Computed values

| compound | symmetry | case | theory | remark | result | experiment |
|---|---|---|---|---|---|---|
| TiIn3C3 | P63/mmc | - | PET-OMat-S (machine-learned potential) | - | formation energy from the elements 0.75 eV atom⁻¹ | - |
| HgAlNO | Pmma | - | MACE-MPA-0 (machine-learned potential) | - | frequency of the lowest Γ-point optical mode (negative values denote imaginary frequencies) 45.06 cm⁻¹ | - |
| monoclinic C16H8F2N2S2 | #14 | - | rVV10 | - | formation energy from the elements -0.17 eV atom⁻¹ | - |
| tetragonal dialuminum trisulfide (Al2S3) | #109 | using the Al2Se3 cell parameters | PBEsol | - | bulk modulus 20 GPa | - |
| tetragonal carbon tet (CCl4) | #121 | - | HSE06+D3 | - | average volume per atom 28.2 A^3/atom | - |
| Fe2Sn | P-3m1 | - | HSE06 | - | polycrystalline transverse sound velocity 2.135 km s⁻¹; θD from the mean sound velocity 284.8 K | - |
| orthorhombic Co6Mg3Al2Si | #71 | at 3 GPa | HSE06 | - | average volume per atom 11.4 A^3/atom | - |
| tetragonal Mn3CoGa4 | #123 | - | rev-vdW-DF2+SOC | - | magnetic moment 0.88 μ_B/atom | - |
| orthorhombic MoSTe | #74 | - | HSE06 | - | theoretical band gap 0.00 eV | - |
| tetragonal SbSO | #139 | at 4 GPa | PBEsol | - | average volume per atom 16.3 A^3/atom | - |
| monoclinic AuPSe2 | #6 | - | rev-vdW-DF2 | without LO-TO splitting | maximum zone-center phonon frequency (no LO-TO splitting) 428 cm⁻¹ | - |
| Hf2Mn3Ga | R-3m | at 20 GPa | r²SCAN | - | average volume per atom 13.1 A^3/atom | - |
| monoclinic C2H6Hg2O6Se2 | #15 | at 6 GPa | r2SCAN+D3(BJ) | - | average volume per atom 10.8 A^3/atom | - |
| orthorhombic Cu2InBi | #25 | - | r²SCAN | without LO-TO splitting | maximum zone-center phonon frequency (no LO-TO splitting) 184 cm⁻¹ | - |
| Mn2FeGe3 | Cmmm | - | PET-OMat-S (machine-learned potential) | - | average volume per atom 14.9 A^3/atom | - |
| C2F3N | Cmc21 | at 3 GPa | HSE06+D3 | doubtful | harmonic average of the effective mass of holes over crystal directions 5.441 mₑ | - |
| trigonal B4P2AsSb | #156 | - | optPBE-vdW | - | average volume per atom 14.1 A^3/atom | - |
| Ir7Co | Fm-3m | - | HSE03 | - | density of states within about 0.2 eV of the Fermi energy 0.627 states/eV per atom; spin polarisation of the electronic states near the Fermi level -8.00 %; G_VRH 220.2 GPa; VRH-averaged elastic modulus E 545.8 GPa; second-order elastic constant C11 570.9 GPa; second-order elastic constant C12 237.4 GPa | - |
| AlSe | - | sheet, -2% biaxial strain in its plane | MACE-MPA-0 (machine-learned potential) | - | frequency of the lowest Γ-point optical mode (negative values denote imaginary frequencies) 61.68 cm⁻¹ | - |
| HgAsP | R3m | - | r²SCAN | - | average volume per atom 26.0 A^3/atom | - |
| monoclinic MgNbVO6 | #8 | - | HSE06 | - | formation energy from the elements -2.68 eV atom⁻¹ | - |
| tetragonal BST 50/50 (BaSrTi2O6) | #123 | -0.8% isotropic strain within the (001) plane | rigid-ion Morse (force field) | - | energy relative to the unstrained structure 1.153 meV atom⁻¹; mean in-plane stress (negative in compression) -1.930 GPa | - |
| hexagonal Fe6GaSn | #187 | - | SevenNet-l3i5 (machine-learned potential) | - | frequency of the lowest Γ-point optical mode (negative values denote imaginary frequencies) 76.57 cm⁻¹ | - |
| orthorhombic CsLuCdS3 | #63 | - | SCAN | - | effective mass of electrons 0.58 mₑ | - |
| hexagonal ScTl3C3 | #194 | - | SCAN+rVV10 | doubtful: it includes the strain energy of another functional's geometry | formation energy from the elements 1.01 eV atom⁻¹ | - |
| L12 FePt3 | #221 | ε_[111] = +0.8%, uniaxial | PBEsol | not the ground state | density of states within about 0.2 eV of the Fermi energy 1.196 states/eV per atom; mean carrier speed at the Fermi energy 3.040 10⁵ m/s; spin polarisation of the electronic states near the Fermi level -42.88 %; maximum local spin moment 3.202 Bohr magnetons; energy relative to the unstrained structure 0.863 meV atom⁻¹; uniaxial normal stress (compression negative) 2.484 GPa | unstrained FePt3 (Pm-3m): ordered moment 3.3 μB (for Fe, neutron diffraction) |
| monoclinic FeMoCo16 | #12 | - | r²SCAN | - | a 8.309 Å; b-axis length 7.521 Å; cell length c 7.084 Å; D_calc 9.076 g cm⁻³; mean NN distance 2.449 Å; lattice angle β of the conventional cell 115.2 deg | - |
| rhombohedral Mg3HgZnS5 | #160 | +1.5% biaxial strain in (11-20), no Poisson relaxation | SevenNet-l3i5 (machine-learned potential) | - | energy relative to the unstrained structure 4.007 meV atom⁻¹; mean in-plane stress (negative in compression) 1.784 GPa | - |
| trigonal Mo2Re2S3Te5 | #156 | at 2 GPa | r2SCAN+rVV10 | - | magnetic moment 0.10 μ_B/atom | - |
| rhombohedral Ga4Al2PSb5 | #146 | - | HSE06 | - | theoretical band gap 0.68 eV | - |
| monoclinic Mg2Si2SbPAs2 | #5 | - | HSE06 | - | theoretical band gap 1.57 eV | - |
| rhombohedral RbK4CuAs2 | #166 | - | PBEsol | - | G_VRH 7.37 GPa; VRH-averaged elastic modulus E 19.60 GPa; second-order elastic constant C11 36.78 GPa; second-order elastic constant C12 14.76 GPa; second-order elastic constant C13 6.12 GPa | - |